Computed values

ordered W0.5Mo0.5Rh3 in No. 187 / DFT-r2SCAN / volume 14 Å³/atom
AlSiCN in P3m1 / DFT (LDA) / volume 10 Å³/atom
RhAsSe in P213 / DFT-r2SCAN / volume 18 Å³/atom
ordered Mg0.25Hg0.75S0.5Te0.5 in No. 38 / r²SCANh / volume 30 Å³/atom
Au2CdGeS3Se in Cm / SevenNet-0 (machine-learned potential) / volume 25 Å³/atom
ordered Zr0.5Hf0.5S1.5Te0.5 in No. 156, biaxial ε_∥ = +1%, (0001) plane / DFT (LDA) / volume 23 Å³/atom
Sc2In2YN5 in No. 160 / DFT-r2SCAN / volume 13 Å³/atom
ZnInAlS4 in No. 82, biaxial ε_∥ = +1.5%, (100) plane / DFT-PBEsol / volume 22 Å³/atom
MgZn5GeO8 in No. 71 / rigid-ion Morse (force field) / volume 10 Å³/atom
Ba2Mn2FeCoP4 in No. 21, under 3 GPa pressure / DFT-r2SCAN / volume 17 Å³/atom
TaZnAl in No. 129 / DFT-PBEsol / volume 16 Å³/atom
ordered Sc0.5In0.5N in No. 141, biaxial ε_∥ = +1.5%, (001) plane / DFT-r2SCAN / volume 12 Å³/atom
Ge4I3Br5 in Cm / rVV10 / volume 33 Å³/atom
MgZnS2 in P-4m2, +2% biaxial strain in the (001) plane / DFT-PBEsol / volume 21 Å³/atom
HgBr3 in No. 5 / DFT-HSE06 (remark: doubtful: it relaxed to a cell whose proportions differ from the given one's by over 8%) / volume 42 Å³/atom
CsAgHfF6 in No. 149 / TPSSh / volume 23 Å³/atom
ordered LiIn0.5Al0.5Te2 in No. 82 / DFT-PBEsol / volume 31 Å³/atom
ZrGa2 in Cmcm / DFT-HSE06 / volume 18 Å³/atom [lab value: ZrGa2 (Cmmm): volume = 17.69 Å³/atom (diffraction)]
CaSbNO2 in No. 46 / mBEEF / volume 13 Å³/atom
ordered Cs2PtSTe0.5Se0.5 in No. 8, under 4 GPa pressure / DFT-PBEsol / volume 28 Å³/atom
KIF2 in No. 194, biaxial ε_∥ = +3%, (10-10) plane / WC / volume 27 Å³/atom
scheelite-type LuVO4 in No. 88, under 5 GPa pressure / DFT (LDA) / volume 11 Å³/atom [lab value: LuVO4 (I41/amd) at ambient pressure: volume = 12.80 Å³/atom (298 K, diffraction)]
Sr2ZrSnO6 in No. 6 / SevenNet-0 (machine-learned potential) / volume 19 Å³/atom
Si5CGe4 in No. 119, under 6 GPa pressure / r²SCAN+SOC / volume 18 Å³/atom